Formula & Space group & Theory & Volume [A^3/atom] & experimental value \\
\hline
LuSc₂Pt₄In & R3m & r2SCAN & 18.2 & - \\
Cs₂CuSb & P3₁21 & HSEsol & 39.9 & - \\
Rb₂Pd₇As₄ & R3̄m & r2SCAN & 21.3 & - \\
silicon tetrahydride (SiH₄) & P2₁3 & r2SCAN+D3 & 14.0 & - \\
VMo₂P₃ & P6₃/mmc & r2SCAN & 14.0 & - \\
half-Heusler NbRuSb & F-43m & r2SCAN+rVV10 & 19.3 & - \\
NiMn(BO₃)F & Pna2₁ & r2SCAN+U & 10.3 & - \\
Hf2GeSiO8 & I-4 & r2SCAN & 10.0 & - \\
HfGa₂ & I4₁/amd & r2SCAN & 17.2 & volume 17.36 Å³/atom (diffraction) \\
TlCaI₃ & R3c & PBE & 45.0 & - \\
AgTiF₆ & P2₁/c & r2SCAN & 13.4 & AgTiF6 (P-1): volume 14.10 Å³/atom (diffraction) \\
SnBrCl & R3̄ & r2SCAN+rVV10 & 39.0 & - \\